DFT-PBEsol run on rhombohedral TaBiBa2O6 finished: volume = 15.7 Å³/atom
PET-OMAD-S (machine-learned potential) run on LiInB2Si2 (P-3m1), at 3 GPa finished: volume = 14.2 Å³/atom
DFT-PBE run on thiospinel MnSc2S4, +1.6% uniaxial strain parallel to [001] finished: volume = 21.4 Å³/atom; vs experimental value: unstrained MnSc2S4 (Fd-3m): volume 21.30 Å³/atom (diffraction)
DFT (LDA) run on HgCdZnSe3 (P3m1) finished: volume = 25.4 Å³/atom
r²SCAN+rVV10 run on AsSbSTe2 (R3m), at p = 2 GPa finished: volume = 26.3 Å³/atom
DFT-PBEsol run on CrMo7N8 (P3m1), (0001) plane strained biaxially by +1.2% finished: volume = 9.8 Å³/atom
PET-OMat-S (machine-learned potential) run on BiInAu4 (R3) finished: volume = 21.3 Å³/atom
SevenNet-0 (machine-learned potential) run on CuAu2Co (C2/m) finished: volume = 15.2 Å³/atom
PET-OMat-S (machine-learned potential) run on LaNaSbI (P4/mmm) finished: volume = 35.2 Å³/atom
optB88-vdW run on lithium metaphosphate (R3m) finished: volume = 13.6 Å³/atom; vs experimental value: LiPO3 (P21/c): volume 11.91 Å³/atom (diffraction)
EAM (force field) run on eta2-AlCu (C2/m), started as C2/m finished: volume = 13.4 Å³/atom; vs experimental value: volume 14.03 Å³/atom (diffraction)
PET-MAD-S 1.6 (machine-learned potential) run on In6ZrBa (P4/mmm) finished: volume = 26.1 Å³/atom
DFT-PBEsol run on Sc4N3F3 (C2), -1% uniaxial strain parallel to [100] finished: volume = 12.7 Å³/atom
DFT-PBEsol run on TaNb2W3C5 (Cm), +1% biaxial strain in the (010) plane finished: volume = 11.6 Å³/atom
DFT-PBEsol run on NiPtGeSi (Pm), at p = 7.5 GPa finished: volume = 13.4 Å³/atom
MACE-MPA-0 (machine-learned potential) run on ordered Hf0.5Zr0.5S2 (P2_1/m) finished: volume = 20.6 Å³/atom
PET-OMat-S (machine-learned potential) run on tungsten mononitride (P6_3mc), (10-10) plane strained biaxially by +2.4% finished: volume = 12.3 Å³/atom; vs experimental value: unstrained WN (P-6m2): volume 10.23 Å³/atom (diffraction)
DFT-PBEsol run on Ca2PbSnO6 (P4/mmm) finished: volume = 13.9 Å³/atom
DFT-PBE run on L12 FePd3 (Pm-3m) finished: volume = 14.7 Å³/atom
DFT-r2SCAN run on ordered Zr0.5Ti0.5S2 (Pmmn) finished: volume = 23.5 Å³/atom
DFT-PBE run on PtTi3Si4 (Pm) finished: volume = 14.9 Å³/atom
PET-OMAD-S+D3(BJ) (machine-learned potential) run on ordered Cd0.5Zn0.5Se (R3m), (0001) plane strained biaxially by +1% finished: volume = 24.7 Å³/atom
DFT (LDA) run on CoAg2Al (P3m1) finished: volume = 14.2 Å³/atom
revPBE+D3(BJ) run on zincblende zinc sulfide (F-43m), +2% uniaxial strain parallel to [111] finished: volume = 19.3 Å³/atom; vs experimental value: unstrained ZnS (F-43m): volume 19.09 Å³/atom (diffraction)
rigid-ion Morse (force field) run on Ca2ZrSnO6 (P4/mmm) finished: volume = 13.5 Å³/atom
DFT-PBE run on Lu2Zn17 (R-3m) finished: volume = 15.9 Å³/atom; vs experimental value: volume 15.85 Å³/atom (diffraction)
DFT-PBE run on AlIn2ScO6 (R3), -1% uniaxial strain parallel to [0001] finished: volume = 11.6 Å³/atom
PET-OMat-S (machine-learned potential) run on tetragonal BaFe2As2 (I4/mmm), +1% uniaxial strain along [110] finished: volume = 20.2 Å³/atom; vs experimental value: unstrained BaFe2As2 (I4/mmm): volume 20.43 Å³/atom (293 K, diffraction)
DFT (LDA) run on SnSc2CdO6 (P-6m2) finished: volume = 12.7 Å³/atom
DFT-PBEsol run on TiWMoHfO8 (Pm) finished: volume = 11.3 Å³/atom
DFT-r2SCAN run on Sn3CdTe4 (P-43m) finished: volume = 43.3 Å³/atom
PET-MAD-S 1.6 (machine-learned potential) run on PbSn2In3Li2 (Pmmm) finished: volume = 24.3 Å³/atom